According to r2SCAN, Y$_{2}$AlH$_{2}$ (Cmcm) has a computed band gap of 0.00 eV.
According to HSE06, orthorhombic SnHfTe4 (Cmc21) has a computed band gap of 0.50 eV.
At the HSE06 level, NaSr$_{8}$Cu$_{15}$O$_{16}$ (C2/m) shows a computed band gap of 3.30 eV.
At the r2SCAN+rVV10 level, Ti$_{2}$V$_{2}$C$_{3}$ (C2/m) shows a computed band gap of 0.00 eV.
Measurements on NaAsS2 (P21/c) find a band gap of 2.23 eV. According to HSE06, NaAsS$_{2}$ (P2$_{1}$/c) has a computed band gap of 1.93 eV.
At the r2SCAN+rVV10 level, Cs$_{2}$Si$_{2}$Se$_{5}$ (C2/c) shows a computed band gap of 3.01 eV.
At the HSE06 level, Ca$_{3}$Bi$_{8}$MgSn$_{4}$O$_{24}$ (R3) (nonmagnetic calculation) shows a computed band gap of 4.28 eV.
At the HSE06 with spin-orbit coupling level, BaPdTeO6 (P312) shows a computed band gap of 3.27 eV.
At the HSE06+D3 level, TiTe$_{7}$S$_{16}$ (R$\bar{3}$m) shows a computed band gap of 0.93 eV.
Experimentally, Ca3WO6 (P21/c) has a band gap of 3.6 eV (powder, diffuse reflectance). According to r2SCAN+U, double perovskite Ca$_{3}$WO$_{6}$ has a computed band gap of 3.74 eV.
According to r2SCANh, RbAg$_{5}$Se$_{3}$ (P4/nbm) has a computed band gap of 0.11 eV.
Experiment gives CuScO2 (R-3m) an optical gap of 3.88 eV (3-layer polytype, powder, UV-vis absorption spectra). At the HSE06 level, delafossite CuScO$_{2}$ (R$\bar{3}$m) shows a computed band gap of 3.59 eV.
At the r2SCAN level, Ge2Te3 (P-1) shows a computed band gap of 0.97 eV.
According to r2SCAN, Cd$_{2}$SeS (P$\bar{4}$m2) has a computed band gap of 1.23 eV.
According to DD-RSH-CAM with spin-orbit coupling, ScAsSe (Pnma) has a computed band gap of 0.33 eV.
According to DD-r2SCANH with spin-orbit coupling, Mg$_{2}$Cd$_{2}$TeSe$_{3}$ (C2) has a computed band gap of 2.82 eV.
At the r2SCAN level, 2H-CuAlO2 (P63/mmc) shows a computed band gap of 2.26 eV.
According to an optimally tuned hybrid with spin-orbit coupling, LaZn$_{2}$PN$_{4}$ (I$\bar{4}$2m) has a computed band gap of 3.32 eV.
At the HSE06 level, PbSn(BO3)2 (R-3) shows a computed band gap of 5.00 eV.
At the r2SCAN+rVV10 level, LaBi$_{2}$ (Cmcm) shows a computed band gap of 0.00 eV.
According to r2SCAN+rVV10, Pb$_{7}$Bi (Fm$\bar{3}$m) has a computed band gap of 0.00 eV.
According to HSE06, majindeite (Mg$_{2}$Mo$_{3}$O$_{8}$) has a computed band gap of 3.04 eV.
According to rev-vdW-DF2, chalcopyrite BeSiAs2 (I-42d) has a computed band gap of 1.06 eV.
According to DD-r2SCANH, LiNdTi2O6 (Pmc21) (remark: 4f levels left out) has a computed band gap of 5.28 eV.
In experiments on InGaS3 (P61), the band gap is 2.73 eV (imaging spectroscopic ellipsometry). According to HSE06, InGaS3 (Cmc21) has a computed band gap of 2.59 eV.
According to HSE06 with spin-orbit coupling, PtSi64 (R-3m) has a computed band gap of 0.81 eV.
According to HSE06, MgInAlTe$_{4}$ (I$\bar{4}$) has a computed band gap of 2.27 eV.
According to HSE06, NaLiCdO$_{2}$ (C2/m) has a computed band gap of 2.77 eV.
At the DD-RSH-CAM with spin-orbit coupling level, Ga$_{2}$Si$_{2}$O$_{7}$ (P2$_{1}$/c) shows a computed band gap of 8.03 eV.
At the HSE06 level, pyrochlore Cd$_{2}$Sb$_{2}$O$_{7}$ shows a computed band gap of 2.25 eV.
According to r2SCAN, Y2InN (Cmcm) has a computed band gap of 0.00 eV.
At the G0W0 with spin-orbit coupling level, Hg$_{5}$Ga$_{2}$Se$_{8}$ (I$\bar{4}$m2) shows a computed band gap of 0.85 eV.